Compound  Space group  System  Method  Atomic volume [A^3/atom]  measured
Cl  Pbca, #61  at 8 GPa  LDA  17.9  Cl (Cmce) at ambient pressure: volume = 27.89 Å³/atom (55 K, diffraction)
Hf-Ta-Mo compound HfTa₄Mo  Amm2, #38  -  PBEsol  17.8  -
strontium iron zinc oxide (Sr₂FeZnO₆)  Fm3̄m, #225  at 9 GPa  MACE-MPA-0 (machine-learned potential)  11.3  -
Sr₂OTe  P4/nmm, #129  -  PBEsol  26.5  -
chalcopyrite CdSiAs2  I-42d  at 1 GPa  r2SCAN  23.6  -
Pd2PtCd2O8  C2/m  -  r2SCAN  12.6  -
W₂MoSe₂Te₄  P3m1, #156  -  r2SCAN+rVV10  24.7  -
strontium barium arsenide (SrBaAs)  I4/mmm, #139  -  PBEsol  33.4  -
Pt-Pd-Tl compound PtPd₂Tl  P4/mmm, #123  +0.8% (001) biaxial strain  PET-OMAD-S (machine-learned potential)  16.2  -
MnGaAl3  Imma  +1.5% biaxial strain in the (001) plane  PET-OMat-S (machine-learned potential)  16.0  -
Hf-Ta-Ru compound Hf₂TaRu  P4/mmm, #123  -  rSCAN  18.3  -
Cd-Al compound Cd₇Al₃  C2/m, #12  -  PBEsol  20.0  -
Fe-Mn-Pt-Au compound FeMnPtAu₅  Pmm2, #25  -  HISS  16.8  -
Au4InSn2Sb  Pmm2  -  HSE06  21.9  -
strontium zirconium lead oxide (Sr₂ZrPbO₆)  P2₁/c, #14  -  r2SCAN  14.3  -
SnSbSe₂  P2₁/m, #11  -  SevenNet-l3i5 (machine-learned potential)  28.9  -